Computed values

- Co2HfSi2 [No. 139], (001) biaxial strain, ε = -1.6%: GGA-PBEsol calculated electronic band gap 0.00 eV
- TiW3 [No. 10], uniaxial strain ε = +1.5% along [001]: LDA atomic volume 15.3 Å³/atom
- B1 LiCl, at p = 3 GPa: CHGNet 0.3.0 (machine-learned potential) atomic volume 15.9 Å³/atom [measured: LiCl (Fm-3m) at ambient pressure: volume 17.00 Å³/atom (diffraction)]
- Zr2InC MAX phase [P63/mmc]: TPSS DOS within ~0.2 eV of EF 0.284 states/eV per atom
- hercynite (FeAl2O4), uniaxial strain ε = +2% along [110]: MACE-MPA-0 (machine-learned potential) atomic volume 10.1 Å³/atom [measured: unstrained FeAl2O4 (Fd-3m): volume 9.69 Å³/atom (diffraction)]
- YSc3AlN5 [No. 8], (010) biaxial strain, ε = -1%: LDA calculated electronic band gap 0.15 eV
- SiCO4 [No. 4]: GGA-PBE (remark: doubtful: it includes the strain energy of another functional's geometry) ΔHf -1.79 eV atom⁻¹
- TaCo4Al [P-3m1], no spin: GGA-PBEsol atomic volume 11.8 Å³/atom
- Dy2Ni12As7 [No. 174]: GGA-PBE ΔHf -0.53 eV atom⁻¹
- LuNbO4 [P-4m2], at 12 GPa: r²SCAN ΔV/V -5.438 %
- wurtzite GaP [No. 186]: GGA-PBEsol atomic volume 20.1 Å³/atom [measured: GaP (F-43m): volume 20.24 Å³/atom (diffraction)]
- InAlN2 [R3m]: GGA-PBE calculated electronic band gap 0.75 eV [measured: Al0.5In0.5N (alloy, wurtzite, P63mc): optical gap 2.56 eV (film, sputtered on sapphire, degenerate n-type 10^20-10^21 cm-3, Burstein-Moss shifted)]